## InAl3N3Sb in Pm, on the lattice of InAl3N3As
r2SCAN results
remark: without LO-TO splitting
highest Γ-point phonon frequency: 784 cm^-1

## PbZn4Te3Se2 in C2/m
PET-MAD-S 1.6 (machine-learned potential) results
remark: without LO-TO splitting
highest Γ-point phonon frequency: 175 cm^-1

## ordered In₀.₆Al₀.₄As in R3m, under an applied pressure of 1 GPa
HSE06 results
remark: without LO-TO splitting
highest Γ-point phonon frequency: 375 cm^-1

## KNa2VO4 in I-42m, at 7.5 GPa
PBEsol results
remark: without LO-TO splitting
highest Γ-point phonon frequency: 842 cm^-1

## BePb2Zn2Te5 in R3m
PET-OMat-S (machine-learned potential) results
remark: without LO-TO splitting
highest Γ-point phonon frequency: 414 cm^-1

## Ta₃V₂CN₄ in P3m1
PBEsol results
remark: without LO-TO splitting
highest Γ-point phonon frequency: 706 cm^-1

## rock-salt ZrC in Fm3̄m, (110) biaxial strain, ε = -1.5%
HSE06 results
remark: without LO-TO splitting
highest Γ-point phonon frequency: 454 cm^-1
experimental value: unstrained ZrC (Fm-3m): zone-centre TO phonon = 13 THz (zone-centre optical mode, TO and LO not distinguished)

## Pb4Bi2O in I4/mmm, on the lattice of Ca4Bi2O
r2SCAN results
remark: without LO-TO splitting
highest Γ-point phonon frequency: 196 cm^-1

## FeCuC₅N₆O in I4mm, (001) biaxial strain, ε = -2.4%
PBEsol results
remark: without LO-TO splitting
highest Γ-point phonon frequency: 2288 cm^-1

## YAg3Ge in P4mm
PET-MAD-S 1.6 (machine-learned potential) results
remark: without LO-TO splitting
highest Γ-point phonon frequency: 229 cm^-1

## ordered Mg₀.₅Zn₀.₅S₀.₂₅Se₀.₇₅ in P3m1, +2% [112̄0] uniaxial strain
PBEsol results
remark: without LO-TO splitting
highest Γ-point phonon frequency: 364 cm^-1

## ordered In₀.₄Al₀.₆P₀.₈As₀.₂ in R3m
PBEsol results
remark: without LO-TO splitting
highest Γ-point phonon frequency: 435 cm^-1

## layered perovskite Rb₂MnF₄
HSE12 results
remark: not the ground state; without LO-TO splitting
highest Γ-point phonon frequency: 369 cm^-1

## ordered BiOBr₀.₅I₀.₅ in P4mm
PET-OMat-S+D3(BJ) (machine-learned potential) results
remark: without LO-TO splitting
highest Γ-point phonon frequency: 453 cm^-1

## KBiNb2O6 in P4mm
HSE06 results
remark: without LO-TO splitting
highest Γ-point phonon frequency: 612 cm^-1

## HgZnTe2 in Pmc21
PBEsol results
remark: without LO-TO splitting
highest Γ-point phonon frequency: 180 cm^-1

## Nb₂Ni in I4/mcm, (100) biaxial strain, ε = +2.4%
r2SCAN results
remark: without LO-TO splitting
highest Γ-point phonon frequency: 281 cm^-1

## V2MoAu in P4/mmm
r2SCAN results
remark: without LO-TO splitting
highest Γ-point phonon frequency: 281 cm^-1

## SrCaNi₂Zn in Imm2, in the SrCaPd₂Zn lattice
r2SCAN results
remark: without LO-TO splitting
highest Γ-point phonon frequency: 222 cm^-1

## RbNaZnO₂ in C2/c, in the KNaZnO₂ lattice
r2SCAN results
remark: without LO-TO splitting
highest Γ-point phonon frequency: 541 cm^-1

## La₂InCu in Fm3̄m
BEEF-vdW results
remark: without LO-TO splitting
highest Γ-point phonon frequency: 113 cm^-1

## BaPdLi₂ in R3̄m
r2SCAN results
remark: without LO-TO splitting
highest Γ-point phonon frequency: 388 cm^-1

## InAlN2 in P3m1, -0.8% uniaxial strain along [1-100]
PBEsol results
remark: without LO-TO splitting
highest Γ-point phonon frequency: 709 cm^-1

## CdSnF₆ in Fm3̄m, under an applied pressure of 16 GPa
PBEsol results
remark: without LO-TO splitting
highest Γ-point phonon frequency: 768 cm^-1

## Ra₂YAsO₆ in Fm3̄m
PBEsol results
remark: without LO-TO splitting
highest Γ-point phonon frequency: 688 cm^-1

## L-Mg₂NF, under an applied pressure of 10 GPa
r2SCAN results
remark: without LO-TO splitting
highest Γ-point phonon frequency: 654 cm^-1

## Mn₂FeSi in F4̄3m
HSE03 results
remark: not the ground state; doubtful; without LO-TO splitting
highest Γ-point phonon frequency: 270 cm^-1

## GaBNAs in P6̄m2, under an applied pressure of 0.5 GPa
r2SCAN+D3(BJ) results
remark: without LO-TO splitting
highest Γ-point phonon frequency: 943 cm^-1

## MoPtAl₂ in P4/mmm, (001) biaxial strain, ε = -3%
rev-vdW-DF2 results
remark: without LO-TO splitting
highest Γ-point phonon frequency: 357 cm^-1

## GaAs in P4₂/mnm
PBEsol results
remark: without LO-TO splitting
highest Γ-point phonon frequency: 279 cm^-1
experimental value: GaAs (F-43m): highest zone-centre phonon = 267.5 cm⁻¹ (zone-centre TO phonon)

## 2H-TaS2 in P63/mmc, +3% uniaxial strain along [1-100]
HSE06+D3(BJ) results
remark: without LO-TO splitting
highest Γ-point phonon frequency: 421 cm^-1
experimental value: unstrained TaS2 (2H, P63/mmc): highest zone-centre phonon = 404 cm⁻¹ (single crystal, 300 K, Raman spectroscopy)

## Ba₂MgSe₂Cl₂ in I4/mmm
r2SCAN results
remark: without LO-TO splitting
highest Γ-point phonon frequency: 295 cm^-1